Comparing methods with experiment: Young's modulus

Yb (Fm-3m): calculated: DFT (PBEsol) 26.05 GPa; r2SCAN meta-GGA 14.74 GPa; PET-OMat-S (machine-learned potential) 47.23 GPa | measured: 24 GPa; 23.9 GPa (CRC handbook value)
rock-salt NaCl (Fm-3m): calculated: PBE0 38.3 GPa; DFT-LDA 45.3 GPa; DFT (PBE) 35.69 GPa | measured: 39.96 GPa
hcp Re: calculated: DFT (PBEsol) 484.1 GPa; PBE0 516 GPa; r2SCAN meta-GGA 472 GPa | measured: 460.91 GPa (hexagonal); 460 GPa (hcp, 293 K, in tension); 466 GPa (293 K); 462 GPa (298 K)
alpha-SnSe (Pnma): calculated: r2SCAN meta-GGA 39 GPa; DFT-LDA 57.78 GPa; DFT (PBE) 36.2 GPa | measured: 39 GPa (α); 26.4 GPa (ultrasonic pulse echo)
Co2Si (Pnma): calculated: DFT (PBEsol) 314 GPa; r2SCAN meta-GGA 302 GPa; r2SCAN+rVV10 311 GPa | measured: 150 GPa
KF (Fm-3m): calculated: PBE0 44.9 GPa; DFT-LDA 54.87 GPa; HSE06 hybrid DFT 45 GPa | measured: 41 GPa; 42.58 GPa (NaCl structure, polycrystal, 298 K, Voigt-Reuss-Hill average of single-crystal constants, from single-crystal elastic constants)
Ni5Al3 (Cmmm): calculated: r2SCAN meta-GGA 223 GPa; DFT (PBE) 196 GPa; DFT (PBEsol) 216.6 GPa | measured: 196 GPa
A15 Mo3Si (Pm-3n): calculated: DFT-LDA 363 GPa; PBE0 388 GPa; HSE06 hybrid DFT 380.1 GPa | measured: 294.2 GPa (293 K); 295 GPa (A15); 304.11 GPa
BAM (MgAlB14): calculated: r2SCAN meta-GGA 454 GPa | measured: 396 GPa (orthorhombic, polycrystal, flexure with strain gages); 375 GPa (ultrasonic)
hcp Mg: calculated: DFT (PBE) 48.56 GPa; DFT-LDA 53.37 GPa; r2SCAN meta-GGA 56.3 GPa | measured: 44.1 GPa (298 K); 43.6 GPa; 45 GPa (hcp, 298 K)
L12 Zr3Al: calculated: PBE0 154 GPa; r2SCAN meta-GGA 149 GPa; DFT (PBEsol) 146.7 GPa | measured: 135 GPa (L1_2)
beta-Si3N4 (P63/m): calculated: r2SCAN meta-GGA 336 GPa; DFT (PBEsol) 304.3 GPa; HSE06 hybrid DFT 335 GPa | measured: 290 GPa (β (hexagonal)); 304 GPa (β, ceramic, sintered); 310 GPa (ceramic, hot-pressed, Si3N4 > 95%); 314 GPa (ceramic, hot-pressed, 97% Si3N4 with additives)